Experimentally, AgBiTe2 (rocksalt (B1), Fm-3m) has a band gap of 0.3 eV. r2SCAN + SOC predicts that AgBiTe2 in Pnma has a r2SCAN gap with the coupling of 0.35 eV.
Experiment gives Cu2S3Si (Cc) a band gap of 2.56 eV (powder). r2SCAN + SOC predicts that monoclinic Cu2S3Si in Cc has a r2SCAN gap with the coupling of 1.61 eV.